Calculated properties

At the r2SCAN+D4 level, Na6LiAgS4 in C2/m shows a calculated bandgap energy of 2.93 eV.
According to HSE06 hybrid DFT, 3C-carborundum in F-43m has a calculated bandgap energy of 2.28 eV. Measurements on it find a band gap of 2.39 eV (cubic, 300 K).
According to r2SCAN meta-GGA, NaNbS2 in P63/mmc has a calculated bandgap energy of 0.82 eV.
According to r2SCAN meta-GGA, Cr3Ge in Pm-3m (-1.5% equibiaxial strain in (111)) has a calculated bandgap energy of 0.00 eV. When unstrained Cr3Ge (A15, Pm-3n) is measured, the band gap is 0 eV (a metal, no gap).
According to r2SCAN meta-GGA, spinel CuCrTiS4 in Imma ((100) in-plane biaxial strain of +1%, no out-of-plane cell relaxation) has a calculated bandgap energy of 0.00 eV.
At the WC level, α-tungsten silicide ((100) in-plane biaxial strain of -1.5%, no out-of-plane cell relaxation) shows a calculated bandgap energy of 0.00 eV. In experiments on WSi2 (hexagonal, P6222), the band gap is 0.4 eV (film, thermal gap from intrinsic region above 800 K, metastable phase, sheet resistivity vs temperature).
According to r2SCAN meta-GGA, Cd2Bi2S4IBr in Cm ((001) in-plane biaxial strain of +3.6%, no out-of-plane cell relaxation) has a calculated bandgap energy of 1.93 eV.
At the r2SCAN+rVV10 level, an isolated sheet of WSSe shows a calculated bandgap energy of 1.84 eV.
According to LAK, TiVSi2 in Cmmm has a calculated bandgap energy of 0.00 eV.
According to r2SCAN meta-GGA, a sheet of SnSSe (+1.5% uniaxial strain in its plane, at right angles to a shortest lattice vector) has a calculated bandgap energy of 1.20 eV.
According to HSE06 hybrid DFT, CsRbF2 in P4/mmm has a calculated bandgap energy of 8.11 eV.
At the HSE06 hybrid DFT level, ordered Ge0.75Si0.25 in R3m shows a calculated bandgap energy of 1.03 eV.
According to rev-vdW-DF2, ordered Sn0.25Ge0.75S in Pm (at the lattice parameters of SnGe3Se4) has a calculated bandgap energy of 1.30 eV. When Sn0.25Ge0.75S (Pnma) is measured, the band gap is 1.4 eV (nanostructure, diffuse reflectance).
At the HSE06@PBE level, tin monocarbide in P63mc shows a calculated bandgap energy of 1.39 eV.
At the DFT (PBE) level, GaAl2B3N6 in Cm (+3% strain along the [100] axis, no transverse cell relaxation) shows a calculated bandgap energy of 3.87 eV.
At the DFT-LDA level, 1T-hafnium(IV) sulfide (+1% equibiaxial strain in (0001)) shows a calculated bandgap energy of 0.67 eV. Measurements on unstrained HfS2 (CdI2-type layered hexagonal, P-3m1) find a band gap of 2.01 eV (single crystal, 300 K, optical absorption).